Simulation summary

[r2SCAN] CuMnF5 (C2/c): mean atomic volume = 12.6 Å³/atom
[r2SCAN] Mg2GaO2(BO3) (P2/m): mean atomic volume = 9.5 Å³/atom
[r²SCAN+U+rVV10] perovskite GdMnO3: mean atomic volume = 11.5 Å³/atom [lab value: volume 11.59 Å³/atom (diffraction)]
[r²SCAN+rVV10] LiH4BO4 (C2): mean atomic volume = 7.5 Å³/atom [lab value: LiH4BO4 (Pbca): volume 7.76 Å³/atom (120 K, diffraction)]